First-principles data

* CsSmGeSe4 in P2_12_12_1: revPBE+D3 atomic volume 30.7 A^3/atom; vs experiment: volume = 31.04 Å³/atom (298 K, diffraction)
* RbClO3 in R3m: r²SCAN+D3 atomic volume 16.8 A^3/atom; vs experiment: volume = 17.51 Å³/atom (diffraction)
* HoIr in Pm-3m: B3LYP atomic volume 20.2 A^3/atom; vs experiment: volume = 19.36 Å³/atom (diffraction)
* NaCl-type samarium(II) sulfide, 4f electrons treated as valence: HSEsol atomic volume 25.6 A^3/atom; vs experiment: volume = 23.15 Å³/atom (diffraction)
* zinc(II) bromide in I4_1/acd: RPBE (remark: it relaxed far from the starting structure) atomic volume 42.0 A^3/atom; vs experiment: volume = 29.42 Å³/atom (diffraction)
* perovskite samarium orthochromite: SCAN atomic volume 11.2 A^3/atom; vs experiment: SmCrO3 (Pm-3m): volume = 11.50 Å³/atom (diffraction)
* B1 barium monosulfide: rVV10 atomic volume 33.1 A^3/atom; vs experiment: volume = 32.58 Å³/atom (diffraction)
* orthorhombic SiP in Cmc21: r²SCAN+D3 atomic volume 20.5 A^3/atom; vs experiment: volume = 20.64 Å³/atom (293 K, diffraction)
* La3CuGeSe7 in P63: vdW-DF2 atomic volume 28.5 A^3/atom; vs experiment: volume = 25.46 Å³/atom (diffraction)
* zinc-blende boron monophosphide in F-43m: BLYP atomic volume 12.1 A^3/atom; vs experiment: volume = 11.68 Å³/atom (diffraction)
* RbTbSe2 in R-3m: LDA atomic volume 28.6 A^3/atom; vs experiment: volume = 30.37 Å³/atom (153 K, diffraction)
* erbium monosilicide in Cmcm: rev-vdW-DF2 atomic volume 20.7 A^3/atom; vs experiment: volume = 20.52 Å³/atom (diffraction)
* GdScO3 in Pnma: BLYP atomic volume 13.1 A^3/atom; vs experiment: volume = 12.47 Å³/atom (diffraction)
* ScOs2 in P63/mmc: PET-MAD (a learned potential that was trained on r²SCAN), at its own relaxed structure and not DFT's atomic volume 16.5 A^3/atom
* ε-Cu3Sn in Cmcm: rVV10 atomic volume 14.9 A^3/atom; vs experiment: volume = 14.29 Å³/atom (293 K, diffraction)
* manganese germanium phosphide chalcopyrite: PBEsol atomic volume 19.3 A^3/atom
* CeRhAs in Pnma: vdW-DF-cx atomic volume 19.4 A^3/atom; vs experiment: volume = 19.92 Å³/atom (diffraction)
* CsTi3Bi5 in P6/mmm: HSE06 atomic volume 31.7 A^3/atom
* β-gallium mononitride: revPBE+D3 atomic volume 11.5 A^3/atom; vs experiment: GaN (P63mc): volume = 11.52 Å³/atom (diffraction)
* Ce3Pd3Bi4 in I-43d: MS2 atomic volume 24.2 A^3/atom
* Ni2MnIn in Fm-3m: MACE-MPA-0 (a learned potential that was trained on PBE), at its own relaxed structure and not DFT's atomic volume 14.0 A^3/atom; vs experiment: volume = 13.96 Å³/atom (diffraction)
* trinickel diborate kotoite: r²SCAN+D3 (remark: D3 may have made this false) atomic volume 9.0 A^3/atom; vs experiment: volume = 9.07 Å³/atom (diffraction)
* CoP3 in Im-3: optB88-vdW atomic volume 14.6 A^3/atom; vs experiment: volume = 14.33 Å³/atom (diffraction)
* NbNi3 in Pmmn: PBEsol atomic volume 11.9 A^3/atom; vs experiment: volume = 12.44 Å³/atom (diffraction)